Simulation summary

We ran PBE on Ta3VS10 (P4mm) (P = 1 GPa) and found that its net moment is 0.06 μB per atom.
When WTi3Si2Ge2 (Pm) ((001) biaxial strain, ε = -3.6%) is calculated with r2SCAN, the energy relative to the unstrained cell is 31.29 meV/atom and the mean in-plane stress, positive in tension is -9.599 GPa.
When GePb7 (P-43m) is calculated with r2SCAN, the density is 8.042 g/cm³, the mean distance to the nearest neighbour is 2.872 Å, the lattice constant a is 6.800 Å and the mean distance from the Pb site to its 4 nearest neighbours is 2.968 Å.
When MnPt5Ni6 (P4/mmm) (-1% biaxial strain in the (001) plane) is calculated with PBEsol, the net moment is 0.70 μB per atom.
We ran PBE+D3(BJ) on half-Heusler LiInSn (F-43m) (remark: doubtful) and found that its density of states within about 0.2 eV of the Fermi level is 0.063 states/eV per atom.
When W4Ag3 (Fmm2) (-1.5% uniaxial strain along [001]) is calculated with r2SCAN, the lattice constant a is 3.182 Å, the lattice constant b is 4.421 Å, the lattice constant c is 32.34 Å, the density is 15.46 g/cm³, the mean distance to the nearest neighbour is 2.719 Å and the shortest distance from Ag to its first shell of neighbours is 2.724 Å.
We ran LDA on TiSnS2Se2 (C2/m) (+3% uniaxial strain parallel to [010]) and found that its density of states within about 0.2 eV of the Fermi level is 0.298 states/eV per atom.
When Na2CoGaO4 (P-3m1) is calculated with PBE, the energy of formation is -1.55 eV per atom.
We ran PET-MAD-S 1.6 (machine-learned potential) on AuAlS3 (Cc) and found that its lowest optical phonon at the zone centre (negative if imaginary) is 82.00 cm⁻¹.
We ran PBE on MnFe2PtB2 (Cmm2) (remark: doubtful: it includes the strain energy of another functional's geometry) and found that its energy of formation is -0.14 eV per atom.
We ran MACE-MPA-0 (machine-learned potential) on ordered GaAs0.2Sb0.8 (I-4m2) and found that its volume is 28.6 Å³ per atom.
When BaPd2PGe (P4mm) is calculated with PET-MAD-S 1.6 (machine-learned potential), the bulk modulus is 72 GPa.
When BeY3PS4 (P-43m) (constrained to the BeSc3PS4 lattice) is calculated with PBE (remark: without LO-TO splitting), the top optical phonon is 711 cm⁻¹.
Experimentally, WSSe (Janus 2H-type monolayer, P3m1) has a highest zone-centre phonon of 420 cm⁻¹ (monolayer, 298 K, Raman). When WSSe (R3m) (+0.75% biaxial strain in the (0001) plane) is calculated with GFN1-xTB (tight binding) (remark: without LO-TO splitting), the top optical phonon is 415 cm⁻¹.
In the lab, CuCl (F-43m) shows a shear modulus of 8.9 GPa and a Young's modulus of 24.8 GPa. When wurtzite CuCl (P63mc) is calculated with SevenNet-0 (machine-learned potential), the shear modulus (Hill average) is 11.60 GPa, the Young's modulus (Hill average) is 32.67 GPa, the elastic constant C11 is 73.49 GPa, the elastic constant C12 is 53.01 GPa, the elastic constant C13 is 48.67 GPa and the elastic constant C33 is 91.12 GPa.
When Lu4Ti3O12 (R-3) (-1% biaxial strain in the (0001) plane) is calculated with PBEsol, the computed band gap is 2.87 eV.